Computed values

Fe<sub>2</sub>Pt<sub>5</sub>Ni<sub>3</sub>(101) surface (space group P4/mmm, no. 123) (10.6 Å slab) was studied in HSE06, where its theoretical bandgap energy equals 0.00 eV.

CaAg<sub>2</sub>TeSe<sub>4</sub> (space group Imma, no. 74) was studied in SG4, where its theoretical bandgap energy equals 0.00 eV.

Within HSE06, the (100) surface of Cd2Hg2ZnS5 (space group I-4m2) (4.0 Å film) is found to have a theoretical bandgap energy of 2.60 eV.

The (11-20) surface of Eu2PI (space group R-3m) (4.3 Å film) was studied in PBEsol, where its theoretical bandgap energy equals 0.18 eV.

BaTlAs (space group P3m1, no. 156) was studied in HSE06, where its theoretical bandgap energy equals 1.40 eV.

A (110) surface slab of ThAu<sub>2</sub>In (~12 Å thick, outermost Au replaced by Ag) was studied in HSEsol, where its theoretical bandgap energy equals 0.00 eV.

A (010)-oriented surface of niobium diphosphide (NbP<sub>2</sub>) (space group C2/m, no. 12) (6.5 Å slab) was studied in HSE06, where its theoretical bandgap energy equals 0.00 eV.

An ultrathin sheet of tin monosulfide (SnS) (space group Cmc2<sub>1</sub>, no. 36) (1 monolayer) was studied in HISS, where its theoretical bandgap energy equals 2.47 eV. Experimentally, SnS (Pnma) has an optical gap of 1.81 eV (film, 2 layers, 0.8 nm, optical absorbance).